## C15 Fe₂Zr
DFT-HSE06 results
net magnetic moment: 1.33 μB per atom
observed: saturation moment per atom 1.153 μB (single crystal, 4.2 K, saturation magnetization)

## cobalt monoboride [Pnma]
revPBE+D3 results
net magnetic moment: 0.00 μB per atom

## half-Heusler NiSbTi
MS2 results
net magnetic moment: 0.00 μB per atom

## tetragonal RhTi
DFT-PBE results
net magnetic moment: 0.00 μB per atom

## Fe2(SeO3)3 [P63/m]
r²SCANh results
remark: in its own antiferromagnetic order
net magnetic moment: 0.00 μB per atom

## C15 GdRh₂
vdW-DF3-opt2 results
net magnetic moment: 2.33 μB per atom
observed: saturation moment per atom 2.27 μB (cubic Laves)

## cubic Laves phase CePt₂
HSE06+D3 results
remark: in its own antiferromagnetic order
net magnetic moment: 0.00 μB per atom

## KS₄SiYb [P2₁]
optB88-vdW results
net magnetic moment: 0.14 μB per atom

## layered LiO₂V [R3̄m]
DFT-PBEsol results
remark: in its own antiferromagnetic order
net magnetic moment: 0.00 μB per atom

## dipalladium silicide [P6̄2m]
HSEsol results
net magnetic moment: 0.00 μB per atom

## CoGa₃ [P4₂/mnm]
DFT-r2SCAN results
net magnetic moment: 0.00 μB per atom

## rock salt cerium monosulfide
SCAN results
remark: in its own antiferromagnetic order
net magnetic moment: 0.00 μB per atom

## monoclinic perovskite bismuth manganese trioxide [C2/c]
vdW-DF2 results
net magnetic moment: 0.80 μB per atom
observed: saturation moment per atom 0.784 μB (monoclinic distorted perovskite, magnetization)

## B₂Co₃Lu [P6/mmm]
MS2 results
net magnetic moment: 0.04 μB per atom

## GaZr₂ [I4/mcm]
DFT (LDA) results
net magnetic moment: 0.00 μB per atom

## Ba₂CuO₆Te [C2/m]
r²SCAN0 results
remark: in its own antiferromagnetic order
net magnetic moment: 0.00 μB per atom

## tetragonal caesium superoxide [I4/mmm]
DFT-HSE06 results
remark: in its own antiferromagnetic order
net magnetic moment: 0.00 μB per atom

## CoZr₂ [I4/mcm]
PBE0 results
remark: in its own antiferromagnetic order
net magnetic moment: 0.00 μB per atom

## Ru₂SiV [Fm3̄m]
SCAN results
remark: in its own antiferromagnetic order
net magnetic moment: 0.00 μB per atom

## HoRh [Pm-3m]
DFT (LDA) results
remark: 4f moments left out
net magnetic moment: 0.00 μB per atom

## MgFe2O4 [Imma]
vdW-DF3-opt2 results
net magnetic moment: 0.02 μB per atom
observed: MgFe2O4 (spinel, Fd-3m): saturation moment per atom 0.157 μB

## Cr2SiO4 [Fddd]
rev-vdW-DF2 results
remark: in its own antiferromagnetic order
net magnetic moment: 0.00 μB per atom

## FeB-type lanthanum monosilicide
DFT (LDA) results
net magnetic moment: 0.00 μB per atom

## Cr2N [P-31m]
PBE0 results
remark: in its own antiferromagnetic order
net magnetic moment: 0.00 μB per atom